Task: estimate the MACE-MPA-0+D3(BJ) (machine-learned potential) result for NaAgIn₂S₂Te₂ (space group C2, #5).
Answer: lowest zone-centre optic mode frequency (negative when imaginary) 31.98 cm^-1

Task: estimate the AM05 result for AgPdAl2 (space group Fm-3m).
Answer: mean atomic volume 14.8 Å³/atom

Q: What does DFT-PBEsol give for Na₂SnGeBr₆ (space group R3, #146)?
A: The Debye temperature from elastic constants is 124.7 K.

Task: estimate the DFT-PBEsol result for Rb₃TeF (space group Pm3̄m, #221).
Answer: calculated VBM–CBM gap 2.16 eV

Q: What does DFT (LDA) give for TiCu₂Ga intermetallic (space group Fm3̄m, #225)?
A: The E_form is -0.27 eV per atom.

Q: What does SevenNet-l3i5 (machine-learned potential) give for full-Heusler Co₂FeAl (-3.6% [001] uniaxial strain, lateral dimensions fixed)?
A: The E_strained − E_unstrained is 9.310 meV/atom and the stress along the uniaxial loading direction (positive for tension) is -7.252 GPa.

Task: estimate the DFT-r2SCAN result for La₂PdZn₂ intermetallic (space group C2/m, #12).
Answer: electronic density of states near the Fermi level (within about 0.4 eV) 0.633 states/eV per atom and highest zone-center phonon frequency of the computed cell 245.1 cm^-1

Task: estimate the DFT-HSE06 result for MgMnAl intermetallic (space group Pmmm, #47) (remark: doubtful).
Answer: highest zone-center phonon frequency of the computed cell 347.2 cm^-1

Task: estimate the DFT-PBEsol result for potassium thallium indium bromide (KTl₂InBr₄) (space group P2/m, #10) (-1.6% (100) biaxial strain).
Answer: E_strained − E_unstrained 0.912 meV/atom and direction-averaged in-plane stress σip (positive for tension) -0.262 GPa

Task: estimate the MACE-MPA-0 (machine-learned potential) result for chromium aluminum germanide (Cr₆AlGe) (space group Pm3̄, #200) (remark: without LO-TO splitting).
Answer: ω_max(Γ) 382 cm^-1

Task: estimate the r2SCANh result for B2 SrTe.
Answer: calculated VBM–CBM gap 1.33 eV
Measurements on SrTe (Fm-3m) find a smallest direct gap of 3.6 eV (optical spectroscopy).

Q: What does HISS give for TaRu₃Al₂ intermetallic (space group P4/mmm, #123) (using the TaRu₃In₂ cell parameters)?
A: The electronic density of states near the Fermi level (within about 0.2 eV) is 0.240 states/eV per atom.

Task: estimate the DFT (LDA) result for ZrNi₂Cu₃ intermetallic (space group Cmmm, #65).
Answer: electronic density of states near the Fermi level (within about 0.4 eV) 0.623 states/eV per atom

Task: estimate the DFT-PBEsol result for rubidium sodium cadmium selenide (RbNaCdSe₂) (space group I4̄m2, #119).
Answer: hole effective mass (harmonic mean over directions) 0.398 m_e, GH 9.79 GPa, Young's modulus (Voigt–Reuss–Hill average) 25.50 GPa, elastic constant C11 49.60 GPa and elastic constant C12 10.93 GPa

Q: What does DFT-r2SCAN give for ZrVSi2O7 (space group C2)?
A: The net magnetization is 0.27 μ_B/atom.

Q: What does DFT-HSE06 give for Ge2Si3C3 (space group P3m1) (+1.5% shear strain between [11-20] and [1-100]) (remark: without LO-TO splitting)?
A: The ω_max(Γ) is 829 cm^-1.

Task: estimate the DFT-HSE06 result for In₅Ga₂P₅As₂ (space group R3m, #160) (+1.5% (0001) biaxial strain).
Answer: calculated smallest valence-to-conduction band gap at the same k-point 0.841 eV, E_strained − E_unstrained 5.073 meV/atom and direction-averaged in-plane stress σip (positive for tension) 2.128 GPa

Task: estimate the DFT-PBEsol result for HfZrRe4 (space group F-43m).
Answer: mean atomic volume 17.0 Å³/atom

Q: What does TPSSh give for K₂TeBr₄I₂ (space group I4/m, #87)?
A: The calculated smallest valence-to-conduction band gap at the same k-point is 2.733 eV.

Task: estimate the DFT-HSE06 result for scandium aluminum nitride (Sc₅Al₃N₈) (space group Immm, #71).
Answer: unit-cell parameter a 4.368 Å, b lattice parameter 4.389 Å, c 17.16 Å, mass density 4.218 g cm⁻³ and average nearest-neighbor distance 2.097 Å

Q: What does GW (G0W0@r2SCAN) give for sodium indium gallium bromide (NaIn₂GaBr₄) (space group P2/m, #10)?
A: The calculated VBM–CBM gap is 2.45 eV.

Task: estimate the r2SCAN+rVV10 result for GeH₄ (space group C2/c, #15) (8 GPa) (remark: without LO-TO splitting).
Answer: ω_max(Γ) 2253 cm^-1

Task: estimate the DFT-PBEsol result for ZnAl₂O₄ spinel (space group Fd3̄m, #227).
Answer: static k value 9.0
Experiment gives ZnAl2O4 (Fd-3m) a static permittivity of 8.5 (spinel, ceramic, microwave frequency).

Q: What does DFT-PBEsol give for 4H-SiC (7.5 GPa)?
A: The GH is 191.3 GPa, the Young's modulus (Voigt–Reuss–Hill average) is 457.7 GPa, the elastic constant C11 is 535.4 GPa, the elastic constant C12 is 141.7 GPa and the elastic constant C13 is 79.08 GPa.
In the lab, SiC (4-layer polytype, P63mc) at ambient pressure shows a Young's modulus of 440 GPa (ceramic, mixed 4H/6H, powder with 0.22 wt% O, 3.19 g/cm3). In the lab, SiC (hexagonal (4H, 6H), P63mc) at ambient pressure shows a C11 of 502 GPa (single crystal, one value given for both 4H and 6H), a C12 of 95 GPa (single crystal, one value given for both 4H and 6H) and a C13 of 56 GPa (single crystal, one value given for both 4H and 6H). In the lab, SiC (phase not stated) at ambient pressure shows a shear modulus of 200 GPa (ceramic).